First-principles data

According to GW (G0W0@PBE), rutile GeO₂ (-0.8% uniaxial strain parallel to [100]) has a calculated minimum direct energy gap of 3.087 eV. Experiment gives unstrained GeO2 (rutile, P42/mnm) a band gap of 4.68 eV (10 K, optical absorption).
At the HSE06@PBE level, ZrGeSi₄N₈ (Pm) (+3% strain along the [001] axis, no transverse cell relaxation) shows a calculated minimum direct energy gap of 3.712 eV.
According to r2SCAN+D3(BJ), Ga₃AlN₄ (R3̄m) (biaxial ε∥ = -0.75%, (0001) plane) has a calculated minimum direct energy gap of 2.078 eV. In experiments on Ga3AlN4 (alloy, P63mc), the band gap is 3.95 eV (film, 106 nm, 300 K, spectroscopic ellipsometry).
At the GW (G0W0@PBE) level, Sr₃O₂Se (P3̄m1) shows a calculated minimum direct energy gap of 3.203 eV.